Simulation summary

Task: estimate the PBE result for K2CdSiSe4 (I-4).
Answer: ΔEf -0.87 eV per atom

Q: What does MACE-MPA-0 (machine-learned potential) give for hexagonal GaInS3 (P6_3/mmc)?
A: The Voigt–Reuss–Hill shear modulus is 27.68 GPa, the isotropic Young's modulus in the Voigt–Reuss–Hill (VRH) scheme is 74.34 GPa, the C11 is 112.0 GPa, the C12 is 77.89 GPa, the C13 is 45.94 GPa and the C33 is 146.7 GPa.

Task: estimate the PBEsol result for trigonal AlGaInAs3 (P3m1) (+3.6% shear, axes [0001] and [11-20]).
Answer: mean nearest-neighbour (NN) spacing 2.478 Å, shortest As–neighbor distance in the first coordination shell 2.446 Å and maximum distance from As to its first-shell neighbors 2.628 Å

Task: estimate the HSE06 result for K2TaNbO6 (P4/mmm) (-1.2% uniaxial strain along [001]).
Answer: calculated direct gap Eg,dir 3.272 eV

Task: estimate the revPBE result for rock-salt AgF (Fm-3m) (-2.4% uniaxial strain along [001]).
Answer: calculated band-gap energy 0.00 eV
Experimentally, unstrained AgF (Fm-3m) has a band gap of 2.8 eV (4.8 K).

Task: estimate the r2SCAN result for orthorhombic BiGaZr2 (Amm2).
Answer: density of electronic states g(E) within roughly 0.2 eV on either side of the Fermi level 0.333 states/eV per atom and average band velocity magnitude at EF 3.840 10⁵ m/s

Q: What does PBEsol give for orthorhombic Ni2CoSi6 (Immm) (+2% strain along the [010] axis, no transverse cell relaxation)?
A: The calculated band-gap energy is 0.00 eV.

Q: What does PBEsol give for a 2D sheet of germanium monosulfide (in the unit cell of GeSe)?
A: The calculated band-gap energy is 1.53 eV.

Q: What does r2SCAN give for orthorhombic ZrHfNi4Si4 (Cmmm) (remark: doubtful: it includes the strain energy of another functional's geometry)?
A: The ΔEf is -0.82 eV per atom.

Q: What does CHGNet 0.3.0 (machine-learned potential) give for orthorhombic SnZrSi2O8 (Immm) (ε_biax = -4.5% in the (001) plane, all other strains zero)?
A: The strain energy per atom is 97.27 meV per atom and the average in-plane stress (tensile positive) is -36.63 GPa.

Task: estimate the r2SCAN result for monoclinic ZnSnSeTe (Pm) (under biaxial strain of -3% in the (001) plane).
Answer: calculated band-gap energy 0.00 eV

Q: What does LAK give for MgAgAs-type NiLuSb?
A: The cell volume per atom is 20.9 Å³ per atom.
Experimentally, NiLuSb (F-43m) has a volume of 20.04 Å³/atom (diffraction).

Q: What does r2SCAN+rVV10 give for cubic titanium (Im-3m)?
A: The density of electronic states g(E) within roughly 0.2 eV on either side of the Fermi level is 1.257 states/eV per atom, the average band velocity magnitude at EF is 3.461 10⁵ m/s, the spin polarization near EF is 9.64 %, the Voigt–Reuss–Hill shear modulus is 10.96 GPa, the isotropic Young's modulus in the Voigt–Reuss–Hill (VRH) scheme is 31.75 GPa and the C11 is 140.1 GPa.
In the lab, it shows a shear modulus of 15.3 GPa (β (bcc), 1273 K, average computed from measured single-crystal constants). In the lab, Ti (P63/mmc) shows a Young's modulus of 110 GPa (annealed).

Q: What does GFN1-xTB (tight binding) give for hexagonal W3NbS8 (P-6m2)?
A: The C33 is 85.49 GPa and the C44 is 6.45 GPa.

Task: estimate the vdW-DF-C09 result for orthorhombic Al2RhTi (Pmc2_1) (remark: doubtful: it includes the strain energy of another functional's geometry).
Answer: ΔEf -0.60 eV per atom

Task: estimate the PBEsol result for hexagonal LuH3O3 (P6_3) (under biaxial strain of -3% in the (11-20) plane).
Answer: cell volume per atom 7.9 Å³ per atom